Simulation summary

Compound & Space group & System & Theory & Remark & Result & measured \\
\hline
orthorhombic In3BP4 & Pmm2, no. 25 & - & GFN1-xTB (tight binding) & without LO-TO splitting & highest phonon wavenumber at q = 0 (without LO–TO splitting) 612 cm^-1 & - \\
zinc-blende CdS & - & - & DFT-r2SCAN & - & mean κ_lat (T = 300 K) 15.83 W m-1 K-1; average lattice thermal conductivity of the isotopically pure crystal at room temperature 16.72 W m-1 K-1 & CdS (hexagonal, P63mc): thermal conductivity = 15.9 W/(m K) (single crystal, 298 K) \\
hexagonal RbBrF2 & P63/mmc, no. 194 & +2% biaxial strain in the (0001) plane & DFT (LDA) & without LO-TO splitting & highest phonon wavenumber at q = 0 (without LO–TO splitting) 527 cm^-1 & - \\
hexagonal close-packed Zr & - & - & DFT-PBEsol & - & V/N 22 Å³/atom & volume = 23.28 Å³/atom (diffraction) \\
K2MoOBr5 & I4mm & - & DFT-r2SCAN & without LO-TO splitting & highest phonon wavenumber at q = 0 (without LO–TO splitting) 975 cm^-1 & - \\
tetragonal CuTlTe2 & I-42d, no. 122 & -1% biaxial strain in the (001) plane & DFT-PBEsol & - & lowest zone-center optical phonon frequency (negative if imaginary) 36.25 cm^-1 & - \\
orthorhombic AgTaNbMo3 & Cmm2, no. 35 & - & DFT-r2SCAN & - & electronic density of states near the Fermi level (within about 0.2 eV) 0.736 states/eV per atom; orientationally averaged unscreened plasma frequency 5.828 eV; ρ × λ (directional average) 8.406 10⁻¹⁶ Ω m² & - \\
orthorhombic Al2STe2 & Imm2, no. 44 & - & HISS & doubtful & directionally averaged hole effective mass (harmonic mean) 0.568 m_0 & - \\
rhombohedral Au4SiP & R-3m, no. 166 & - & TM & - & heat of formation 0.2 eV atom⁻¹ & - \\
tetragonal RbMgAgTe2 & I-4m2, no. 119 & +0.5% uniaxial strain along [001] & mBEEF & - & energy difference ΔE with respect to the unstrained lattice 0.059 meV/atom; σ (uniaxial, tension positive) 0.146 GPa & - \\
monoclinic Sr3Ca3CoCu2Al3 & Cm, no. 8 & - & HSE03+SOC & - & V/N 31 Å³/atom & - \\
tetragonal CdPtNiZn & I-4m2, no. 119 & - & DFT-PBEsol & - & K_0 166 GPa & - \\
monoclinic Ba2SiSe4 & P21/m, no. 11 & - & SevenNet-l3i5 (machine-learned potential) & - & heat of formation -1.5 eV atom⁻¹ & - \\
trigonal BaTiWO6 & P312, no. 149 & - & r2SCAN+rVV10 & doubtful & electron effective mass 2.32 m_0 & - \\
tetragonal Nb3WMo4 & P4/mmm, no. 123 & - & DFT (LDA) & - & V/N 16 Å³/atom & - \\
tetragonal MgZnCdBeSe4 & I-4, no. 82 & - & DFT-r2SCAN & - & directionally averaged hole effective mass (harmonic mean) 0.514 m_0 & - \\
monoclinic HfZr2GeO8 & C2/m, no. 12 & - & PBE0 & - & theoretical direct gap E_g,dir 4.597 eV & - \\
tetragonal YCuInGa4 & P4/mmm, no. 123 & - & DFT (LDA) & - & electronic density of states near the Fermi level (within about 0.2 eV) 0.395 states/eV per atom & - \\
cubic Mg2PtZn & Fm-3m, no. 225 & - & DFT-r2SCAN & - & V/N 16 Å³/atom & - \\
tetragonal ordered Ge0.75Si0.25 & P-4m2, no. 115 & - & Tersoff (force field) & - & V/N 22 Å³/atom & - \\
tetragonal Mg2NbPd3 & P4/mmm, no. 123 & +2% biaxial strain in the (100) plane & MACE-MPA-0 (machine-learned potential) & - & energy difference ΔE with respect to the unstrained lattice 7.924 meV/atom; avg. in-plane stress (+ = tension) 3.890 GPa & - \\
monoclinic ordered La2GaSi1.5Ge1.5 & C2, no. 5 & - & DFT-HSE06 & - & V/N 23 Å³/atom & - \\
ZnSiO3 & C2/m & - & PET-OMat-S (machine-learned potential) & without LO-TO splitting & highest phonon wavenumber at q = 0 (without LO–TO splitting) 892 cm^-1 & - \\
tetragonal ordered Sn0.25Ge0.75 & P-4m2, no. 115 & +0.5% biaxial strain in the (001) plane & DFT (LDA) & - & electronic density of states near the Fermi level (within about 0.2 eV) 0.070 states/eV per atom; energy difference ΔE with respect to the unstrained lattice 0.433 meV/atom; avg. in-plane stress (+ = tension) 0.495 GPa & - \\
orthorhombic ZnAlAsO & Pca21, no. 29 & - & DFT-PBEsol & - & heat of formation -1.0 eV atom⁻¹ & - \\
Li2Pd3Zn & P4/mmm & - & MACE-MPA-0 (machine-learned potential) & - & V/N 14 Å³/atom & - \\
orthorhombic ordered In0.8Al0.2P & Imm2, no. 44 & - & DFT-PBEsol & doubtful & average ε_∞ 10.52; directionally averaged long-wavelength refractive index 3.243 & - \\
MgMoN2 & P63/mmc & - & DFT-PBEsol & - & theoretical band-gap energy 0.7 eV & - \\
scheelite LuVO4 & - & +0.5% biaxial strain in the (110) plane & DFT-r2SCAN & - & energy difference ΔE with respect to the unstrained lattice 0.432 meV/atom; avg. in-plane stress (+ = tension) 1.226 GPa & - \\
In2HfBr2I4 & C2/m & - & TM & - & V/N 36 Å³/atom & - \\
trigonal SrLaAg2Bi2 & P-3m1, no. 164 & - & PET-MAD-S 1.6 (machine-learned potential) & without LO-TO splitting & highest phonon wavenumber at q = 0 (without LO–TO splitting) 134 cm^-1 & - \\
C15 NbCr2 & Fd-3m, no. 227 & +0.5% biaxial strain in the (001) plane & r2SCAN+rVV10 & - & electronic density of states near the Fermi level (within about 0.2 eV) 0.989 states/eV per atom; energy difference ΔE with respect to the unstrained lattice 0.490 meV/atom; avg. in-plane stress (+ = tension) 1.159 GPa & - \\